Computed values

r2SCAN run on Ta2InLuO8 (space group P2) finished: atomic volume = 12 Å³/atom
PBEsol run on Ge2STe (space group Cm), -2.4% uniaxial strain along [100] finished: atomic volume = 22 Å³/atom
SevenNet-l3i5 (machine-learned potential) run on Pt2Pd (space group P-3m1) finished: atomic volume = 16 Å³/atom
PBEsol run on Ru3Pt (space group R-3m), [1-100] axis strained uniaxially by -1.5% finished: atomic volume = 14 Å³/atom
r2SCAN run on Sn2Ag3Li3 (space group R3m), [1-100] axis strained uniaxially by -0.5% finished: atomic volume = 18 Å³/atom
PBEsol run on MoZrN2 (space group R-3m), 10 GPa finished: atomic volume = 10 Å³/atom
optB86b-vdW run on NiAs-type MoN (space group P63/mmc), at 5 GPa finished: atomic volume = 10 Å³/atom; vs experiment: MoN (P63mc) at ambient pressure: volume 10.01 Å³/atom (diffraction)
PBEsol run on ordered MnS0.5Se0.5 (space group R-3m), +2.4% (11-20) biaxial strain (remark: not the ground state) finished: atomic volume = 17 Å³/atom
PBE run on wurtzite MgO (space group P6_3mc) finished: atomic volume = 12 Å³/atom; vs experiment: MgO (Fm-3m): volume 9.33 Å³/atom (diffraction)
r2SCAN run on osbornite (TiN) finished: atomic volume = 10 Å³/atom; vs experiment: volume 9.49 Å³/atom (diffraction)
BLYP run on ZrSiO4 (space group P2) finished: atomic volume = 20 Å³/atom; vs experiment: ZrSiO4 (I41/amd): volume 10.94 Å³/atom (diffraction)
PBE+D3(BJ) run on AlB3N4 (space group Imm2) finished: atomic volume = 10 Å³/atom
rigid-ion Morse (force field) run on SnGe2SiO8 (space group Imm2), at 4 GPa finished: atomic volume = 10 Å³/atom
GFN1-xTB (tight binding) run on hexagonal graphite (C), -1% (0001) biaxial strain finished: atomic volume = 8 Å³/atom; vs experiment: unstrained C (P63/mmc): volume 8.82 Å³/atom (diffraction)
SevenNet-l3i5 (machine-learned potential) run on TiNb4N5 (space group I4/mmm), -0.5% (100) biaxial strain finished: atomic volume = 11 Å³/atom
PBE run on ordered Fe2As0.5P0.5 (space group P2_1/m), treated as non-magnetic finished: atomic volume = 12 Å³/atom
PBE+SOC run on Bi (space group C2/m) finished: atomic volume = 35 Å³/atom; vs experiment: Bi (R-3m): volume 35.39 Å³/atom (diffraction)
PBEsol run on HgAu3MnBe3 (space group R3), +3% (0001) biaxial strain finished: atomic volume = 14 Å³/atom
r2SCAN run on ZnTe (space group P6_222) finished: atomic volume = 26 Å³/atom; vs experiment: ZnTe (F-43m): volume 28.08 Å³/atom (diffraction)
PBEsol run on SnFe4Ti2C (space group P4/mmm) finished: atomic volume = 11 Å³/atom
PBE run on Ni5PtSi3 (space group Amm2) finished: atomic volume = 12 Å³/atom
LDA run on 2H-WSSe (space group P6_3mc) finished: atomic volume = 18 Å³/atom
PBE+U run on K5CoO4 (space group Pmn21) finished: atomic volume = 20 Å³/atom
LAK run on ZrN (space group P6_3/mmc), starting from the P63/mmc structure finished: atomic volume = 12 Å³/atom; vs experiment: ZrN (Fm-3m): volume 11.99 Å³/atom (diffraction)
rSCAN run on zinc-blende CdS finished: atomic volume = 25 Å³/atom; vs experiment: volume 24.81 Å³/atom (diffraction)
PET-OMat-S (machine-learned potential) run on Ba2CaWO6 (space group I4/m) finished: atomic volume = 15 Å³/atom; vs experiment: volume 14.76 Å³/atom (diffraction)
SevenNet-l3i5 (machine-learned potential) run on ordered In0.5Al0.5P (space group P3m1), [1-100] axis strained uniaxially by +1% finished: atomic volume = 24 Å³/atom
r2SCAN run on wurtzite AlSb finished: atomic volume = 29 Å³/atom; vs experiment: AlSb (F-43m): volume 28.86 Å³/atom (diffraction)
PBEsol run on ordered MgSn0.5Si0.5As2 (space group I-4), -1% (110) biaxial strain finished: atomic volume = 25 Å³/atom
SevenNet-0 (machine-learned potential) run on Cu2FeGeS4 (space group I-42m), -0.8% uniaxial strain along [001] (remark: not the ground state) finished: atomic volume = 19 Å³/atom; vs experiment: unstrained Cu2FeGeS4 (I-42m): volume 18.63 Å³/atom (diffraction)
PBEsol run on Cr3Na3GeO8 (space group P2/m) finished: atomic volume = 11 Å³/atom
rev-vdW-DF2 run on 2H-Ag finished: atomic volume = 17 Å³/atom; vs experiment: volume 17.81 Å³/atom (diffraction)